Calculated properties

| Crystal | Symmetry | System | Theory | Remark | Result | experimental value |
|---|---|---|---|---|---|---|
| HfTiTa2Si4 | Pmm2, #25 | - | DFT-r2SCAN | - | density 9.030 g/cm^3; average nearest-neighbor distance 2.672 Å; a-axis lattice constant 3.120 Å; b-axis lattice constant 8.265 Å; c lattice constant 4.996 Å; average Ta-site bond length (6 nearest neighbors) 2.683 Å | - |
| VNbO4 | Cmmm | - | DFT-PBE | - | electronic density of states near the Fermi level (within about 0.2 eV) 0.561 states/eV per atom; spin polarization near E_F 84.56 %; maximum local spin moment 1.600 Bohr magnetons | - |
| Cu6SeS5 | P3m1 | at 3 GPa | DFT-PBE | - | volume strain ε_V -3.642 % | - |
| zinc-blende CuCl | - | - | PET-OMat-S (machine-learned potential) | without LO-TO splitting | highest optical phonon frequency at Γ 135 1/cm | highest zone-centre phonon = 173 cm⁻¹ (single crystal, 80 K, Raman) |